DFT results

## Rb$_2$KPdCl$_2$F$_4$ (I4/m)
hybrid DFT (HSE06) results
DOS near E$_F$ (about ±0.4 eV): 0.275 states/eV per atom

## Ba$_2$SrO$_3$ (Cmcm)
DD-RSH-CAM results
calculated energy band gap: 5.30 eV

## RuPdAs (F-43m)
SOGGA results
elastic stiffness coefficient c$_{44}$: 63.32 GPa
Hill-averaged Poisson ratio: 0.332
speed of sound (longitudinal, polycrystalline): 5.594 km s⁻¹
speed of sound (shear waves, polycrystal): 2.805 km s⁻¹
Θ$_D$ (elastic): 376.5 K

## NaLiNb2S4 (P-3m1)
DFT (LDA) results
Θ$_D$ (elastic): 481.6 K

## Ga3AlAsSbP2 (Pmm2)
hybrid DFT (HSE06) results
density: 4.469 g/cm^3
mean nearest-neighbour distance: 2.433 angstrom
a-axis length: 4.021 angstrom
cell length b: 8.046 angstrom
cell length c: 5.683 angstrom
average distance from Sb to its 4 nearest neighbors: 2.592 angstrom

## CaPbGa$_2$O$_5$ (Cm)
DFT-PBEsol results
density: 6.710 g/cm^3
mean nearest-neighbour distance: 2.005 angstrom
a-axis length: 7.934 angstrom
cell length b: 14.67 angstrom
cell length c: 5.525 angstrom
β angle of the conventional unit cell: 134.1 °

## Co$_9$Ni$_2$Ir (P$\bar{6}$2m)
MACE-MPA-0 (machine-learned potential) results
VRH shear modulus G: 97.08 GPa
aggregate Young's modulus Y (VRH): 253.2 GPa
highest Γ-point phonon frequency of the simulation cell: 253.7 cm-1
E$_{mix}$ (ref. Co$_3$Ni and Co$_3$Ir, both P$\bar{6}$m2): -16.56 meV atom⁻¹
Hill-averaged Poisson ratio: 0.304
speed of sound (longitudinal, polycrystalline): 5.778 km s⁻¹

## ZrTi2N3 (P4/mmm)
DFT (r2SCAN) results
calculated energy band gap: 0.00 eV

## Ba$_2$WO$_4$ (I4/mmm)
DFT-PBEsol results
DOS near E$_F$ (about ±0.2 eV): 0.362 states/eV per atom
VRH shear modulus G: 62.26 GPa
aggregate Young's modulus Y (VRH): 162.7 GPa
elastic stiffness coefficient c$_{11}$: 296.1 GPa
elastic stiffness coefficient c$_{12}$: 81.74 GPa
elastic stiffness coefficient c$_{13}$: 78.64 GPa

## AlB$_2$N$_3$ (Cmc2$_1$), under an applied pressure of 12 GPa
hybrid DFT (HSE06) results
calculated energy band gap: 5.72 eV

## Cu3Ir4Ge2 (P-3m1)
r2SCAN+rVV10 results
volume: 13.1 Å^3/atom

## ordered ZnSe$_{0.25}$Te$_{0.75}$ (P4/mmm)
HISS results
DOS near E$_F$ (about ±0.2 eV): 0.245 states/eV per atom

## YZnNiGe$_2$ (I$\bar{4}$m2)
DFT (r2SCAN) results
ab-plane electron-phonon resistivity at 300 K: 15.93 μΩ·cm
phonon-limited resistivity along the c axis at 300 K: 22.18 μΩ·cm
electron-phonon mass enhancement parameter λ: 0.247
electron mean free path (EMFP) at 300 K: 12.52 nm

## SnSbAs$_2$ (Cm)
hybrid DFT (HSE06) results
DOS near E$_F$ (about ±0.2 eV): 0.395 states/eV per atom
mean Fermi speed: 10.27 10⁵ m/s

## PtCs2Cl6 (No. 225)
HSEsol results
calculated energy band gap: 3.54 eV
experiment: optical gap 2.16 eV (powder)

## CaIn$_3$ (Pm$\bar{3}$m)
DFT-PBEsol results
electrical resistivity at 300 K: 10.7 μΩ·cm

## CsCdAs (P4/nmm)
DFT-PBEsol results
VRH shear modulus G: 13.99 GPa
aggregate Young's modulus Y (VRH): 34.32 GPa
elastic stiffness coefficient c$_{11}$: 56.34 GPa
elastic stiffness coefficient c$_{12}$: 9.10 GPa
elastic stiffness coefficient c$_{13}$: 11.45 GPa
elastic stiffness coefficient c$_{33}$: 24.27 GPa

## Cs$_2$SrZnBr$_6$ (Fm$\bar{3}$m)
DFT-PBEsol results
remark: doubtful
directional harmonic mean hole mass ⟨1/m$_h$*⟩⁻¹: 1.259 m₀

## Nb4Ni4SiGe3 (I4mm), -0.75% uniaxial strain along [110]
SevenNet-0 (machine-learned potential) results
lowest zone-centre optic mode frequency (negative when imaginary): 55.27 cm-1

## NaZrAsO5 (C2/c)
hybrid DFT (HSE06) results
calculated energy band gap: 5.10 eV

## BaSr2LaO4 (Cm)
DFT (r2SCAN) results
volume: 18.0 Å^3/atom

## YZnSbO (P4/nmm)
hybrid DFT (HSE06) results
calculated energy band gap: 0.78 eV

## AgHg2InSe3S (Cm)
DFT-PBEsol results
VRH shear modulus G: 14.72 GPa
aggregate Young's modulus Y (VRH): 40.46 GPa
highest Γ-point phonon frequency of the simulation cell: 282.5 cm-1
E$_{mix}$ (ref. AgHg$_2$InS$_4$ and AgHg$_2$InSe$_4$, both I$\bar{4}$2m): 1.550 meV atom⁻¹
Hill-averaged Poisson ratio: 0.374
speed of sound (longitudinal, polycrystalline): 3.272 km s⁻¹

## CsRhS$_2$ (R$\bar{3}$m)
DFT (r2SCAN) results
remark: without LO-TO splitting
highest Γ-point phonon frequency: 319 cm-1